Computed values

| Crystal | Space group | Case | Functional | Remark | Result | measured |
|---|---|---|---|---|---|---|
| Ag | Fm-3m | - | DFT-PBE | - | V/N 17.8 Å^3/atom | volume = 17.05 Å³/atom (293 K, diffraction) |
| Au2In3Pd2Sn | #25 | - | DFT-PBEsol | - | calculated bandgap 0.00 eV | - |
| GeSe2 | - | 2D form, two layers, turned 180°, Se over Se | r2SCAN+D3(BJ) | - | interlayer binding energy E_b of the two sheets 0.187 J/m2 | - |
| Cu4O2SSe | #3 | 1 + 1 superlattice | RPBE | - | density of states N(E) averaged over approximately E_F ± 0.4 eV 0.423 states/eV per atom | - |
| WMoCo3Ni3 | P3m1 | 2 + 2 superlattice | RPBE | - | V/N 12.0 Å^3/atom | - |
| BN2Sc | #156 | - | GW (G0W0 from PBE) | - | calculated bandgap 2.91 eV | - |
| Ba3Bi2Sr | #71 | - | DFT-PBEsol | - | calculated bandgap 0.00 eV | - |
| paraelectric hexagonal MnO3Y | - | - | DFT (LDA) | - | cell length a 3.514 Å; c-axis lattice parameter 11.07 Å; crystallographic density D_x 5.381 g/cm^3; mean nearest-neighbour distance 1.953 Å; average distance from Mn to its 5 nearest neighbors 1.951 Å | MnO3Y (hexagonal, P63cm): density = 5.14 g/cm³ (single crystal) |
| CN2Nb2Ta2 | #119 | 1 + 1 superlattice | DFT-PBEsol | - | V/N 11.8 Å^3/atom | - |
| AuCu2PdSn4 | #25 | 2 + 2 superlattice | PET-MAD-S 1.6 (machine-learned potential) | - | ΔE_f -0.12 eV/atom | - |
| Br2Cd | - | 2D form, two layers, parallel, Br over Cd | PBE+D3(BJ) | - | ionization energy 7.20 eV | - |
| CHfOSn | #160 | - | LAK | doubtful | direction-averaged hole mass m_h (harmonic mean) 0.468 m0 | - |